DFT results

DFT-r2SCAN run on MgMoF6 in R-3 (remark: doubtful: it relaxed to a cell whose proportions differ from the given one's by over 8%) finished: lowest optical phonon at the zone centre (negative if imaginary) = 102.8 cm⁻¹
DFT-PBEsol run on Ga2Al2N3As in Pm finished: volume = 13.2 Å³/atom
r2SCAN+D3(BJ) run on ZrVInC in P-3m1 finished: calculated band gap = 0.00 eV
DFT-HSE06 run on chalcopyrite ZnGeSb2 in I-42d finished: volume = 28.6 Å³/atom
DFT-HSE06 run on beryllia in Pm-3n, external pressure of 15 GPa finished: calculated band gap = 7.30 eV; vs experiment: BeO (P63mc) at ambient pressure: band gap = 10.59 eV (ground-state structure, not zinc-blende)
DD-r2SCANH run on Cs2AuCl in Cmcm, biaxially strained by -1.2% in the (001) plane finished: calculated band gap = 1.97 eV
DFT-r2SCAN run on RbGeH2 in C2 finished: mean electron mass = 0.43 m_e
PET-MAD-S 1.6 (machine-learned potential) run on Mg2In in I4/mmm finished: energy of formation = -0.10 eV/atom
Stillinger-Weber (force field) run on Cd5Se4Te in R3m finished: shear modulus (Hill average) = 27.57 GPa, Young's modulus (Hill average) = 69.90 GPa, elastic constant C11 = 87.75 GPa, elastic constant C12 = 31.59 GPa, elastic constant C13 = 29.51 GPa, elastic constant C33 = 94.84 GPa
DFT-r2SCAN run on Al3BN4 in P-43m, biaxially strained by +1% in the (110) plane finished: static permittivity = 9.9
DFT-PBEsol run on ScZrRuPt in F-43m, biaxially strained by +1% in the (001) plane finished: lowest optical phonon at the zone centre (negative if imaginary) = 112.4 cm⁻¹
DFT-r2SCAN run on SnGe4 in R3m (remark: without LO-TO splitting) finished: top optical phonon = 282 cm-1
DFT-HSE06 run on Zr2As in P4/nmm finished: volume = 19.6 Å³/atom
DFT-PBEsol run on Nb2W5 in R-3m finished: calculated band gap = 0.00 eV
PET-MAD-S 1.6+D3(BJ) (machine-learned potential) run on CuAu-ordered copper indium sulfide, (001)-plane biaxial strain: +1%, cell clamped out of plane (remark: without LO-TO splitting) finished: top optical phonon = 302 cm-1; vs experiment: unstrained CuInS2 (I-42d): highest zone-centre phonon = 328 cm⁻¹ (infrared spectroscopy)
DFT-r2SCAN run on TiCrRu5Ir in Amm2, at 4 GPa finished: longest distance from Cr to its first shell of neighbours = 2.751 Å, change in volume = -1.331 %